Simulation summary

When SiO₂ [#87] is calculated with rigid-ion Morse (force field), the cell volume per atom is 10.7 Å^3/atom. In the lab, SiO2 (P3221) shows a volume of 13.03 Å³/atom (diffraction).